Simulation summary

Li2AgPb in F-43m; DFT-LDA; density of states within about 0.2 eV of the Fermi level 0.267 states/eV per atom; mean Fermi velocity 10.10 10⁵ m/s
tantalum chromium carbide (TaCr4C5) in R-3m, no spin; DFT (PBE) (remark: doubtful: it includes the strain energy of another functional's geometry); energy relative to the ferromagnetic start 64.19 meV per Cr atom
Ti2Nb3N5 in R-3m; r2SCAN meta-GGA; lattice constant a 3.049 Å; lattice constant c 38.12 Å; density 7.215 g/cm³; mean distance to the nearest neighbour 2.151 Å
indium tungsten oxide (In6WO12) in R-3, +1.5% biaxial strain in the (0001) plane, other dimensions held; HSE06@PBE; computed smallest direct gap 3.572 eV
lanthanum silver cobalt germanide (LaAgCoGe2) in I-4m2, on the lattice of LaCuCoGe2; RPBE; density of states within about 0.2 eV of the Fermi level 0.702 states/eV per atom; spin polarisation near the Fermi level -46.18 %; largest spin moment on one atom 1.102 μB
cobalt nickel tin sulfide (Co3Ni3Sn4S4) in Cm, -0.8% biaxial strain in the (001) plane; PET-OMat-S (machine-learned potential); energy relative to the unstrained cell 0.969 meV/atom; mean in-plane stress, positive in tension -1.224 GPa
ScTaO4 in Cmmm, -3.6% biaxial strain in the (001) plane; PBE0; computed band gap 4.9 eV
ordered GaP0.2Sb0.8 in Imm2; DFT (PBE); density 5.144 g/cm³; mean distance to the nearest neighbour 2.572 Å; lattice constant a 4.299 Å; lattice constant b 21.49 Å; lattice constant c 6.057 Å; mean distance from the P site to its 4 nearest neighbours 2.458 Å
ordered Cd0.75Hg0.25Te in P-43m, at 2 GPa; DFT (PBEsol); lattice constant a 6.408 Å; density 6.615 g/cm³; mean distance to the nearest neighbour 2.773 Å
wurtzite aluminum phosphide in P6_3mc; r2SCAN0; computed smallest direct gap 4.147 eV [expt.: AlP (cubic, F-43m): smallest direct gap = 3.6 eV (4.2 K, at Γ point)]
palladium platinum germanide (PdPtGe) in Amm2, +3.6% shear strain between [010] and [001]; DFT (PBEsol); density of states within about 0.2 eV of the Fermi level 0.235 states/eV per atom; energy relative to the unstrained cell 2.133 meV/atom; shear stress 1.339 GPa
BC2N in P222_1; HSE06@PBE; computed band gap 3.4 eV [expt.: BC2N (phase not stated): band gap = 2.1 eV (indirect, high-resolution EELS)]
zinc-blende ScN in F-43m; r2SCAN meta-GGA (remark: doubtful: it includes the strain energy of another functional's geometry); energy relative to the rocksalt structure 348.4 meV/atom
NaBiS2 in R-3m, +0.75% biaxial strain in the (0001) plane; DFT-LDA; volume 23 Å³/atom
ordered Ta0.4Nb0.6N in P-6m2, -0.8% biaxial strain in the (0001) plane; PET-OMat-S (machine-learned potential); energy relative to the unstrained cell 3.440 meV/atom; mean in-plane stress, positive in tension -6.258 GPa
rocksalt titanium carbide in Fm-3m; DFT (PBEsol) (remark: without LO-TO splitting); highest zone-center phonon 543 cm-1
Zn2AsBr in P2, +1.6% biaxial strain in the (001) plane; GLLB-SC; electron effective mass 0.11 m_e
ZnAl2GeO6 in P-3m1; MACE-MPA-0+D3(BJ) (machine-learned potential); volume 10 Å³/atom
LuBi2O4Cl in P4/mmm, -1.5% biaxial strain in the (001) plane, other dimensions held; DFT (PBE); energy relative to the unstrained cell 6.816 meV/atom; mean in-plane stress, positive in tension -4.153 GPa
wurtzite zinc telluride in P6_3mc, -1% uniaxial strain along [0001]; DFT (PBEsol); lowest optical phonon at the zone centre (negative if imaginary) 37.89 cm⁻¹
cubic CaTiO3 in Pm-3m; DFT (PBE) (remark: doubtful); hole mass (harmonic mean over directions) 1.185 m_e
tantalum titanium silicide (TaTiSi2) in R-3m; DFT (PBEsol); volume 16 Å³/atom
α-cristobalite SiO2 in P41212, -0.5% uniaxial strain along [001]; DFT (PBE); energy relative to the unstrained cell 0.150 meV/atom; uniaxial stress, positive in tension -0.234 GPa
geikielite (magnesium titanate) in R-3; DFT-LDA (remark: without LO-TO splitting); highest zone-center phonon 718 cm-1 [expt.: highest zone-centre phonon = 714 cm⁻¹ (powder, 293 K, Raman spectroscopy)]
Fe in Fm-3m; r2SCAN meta-GGA (remark: doubtful); density 9.332 g/cm³; mean distance to the nearest neighbour 2.413 Å; lattice constant a 3.413 Å; mean distance from the Fe site to its 12 nearest neighbours 2.413 Å [expt.: a = 3.59 Å (fcc, metastable fcc phase); Fe (Im-3m): density = 7.86 g/cm³ (pure)]
indium monotelluride (InTe) in P6_3/mmc, +1.6% uniaxial strain along [11-20]; CHGNet 0.3.0+D3(BJ) (machine-learned potential); volume 35 Å³/atom [expt.: unstrained InTe (Fm-3m): volume = 29.22 Å³/atom (diffraction)]
LiFeS2O8 in C2/m, at 6 GPa; PBEsol0; computed band gap 3.7 eV
GeSiN2O in Cm, -1.5% uniaxial strain along [100]; HSE06@PBE; computed band gap 5.0 eV
CrCTe in Pmn2_1, -2% biaxial strain in the (010) plane; DFT (PBE); density of states within about 0.2 eV of the Fermi level 0.412 states/eV per atom; spin polarisation near the Fermi level 55.66 %; largest spin moment on one atom 2.340 μB; energy relative to the unstrained cell 9.767 meV/atom; mean in-plane stress, positive in tension -4.917 GPa
sodium copper selenide (NaCuSe) in P4/nmm, -1.2% uniaxial strain along [110]; RPBE; lowest optical phonon at the zone centre (negative if imaginary) 55.52 cm⁻¹
Al2PAs in R3m; GFN1-xTB (tight binding); lowest optical phonon at the zone centre (negative if imaginary) 42.73 cm⁻¹
KO3Br in R3m; PBE+D3(BJ); mean electronic relative permittivity 3.005; long-wavelength refractive index (mean over directions) 1.733; birefringence (extraordinary less ordinary index) -0.143 [expt.: refractive index = 1.599 (trigonal, at 589 nm, along c)]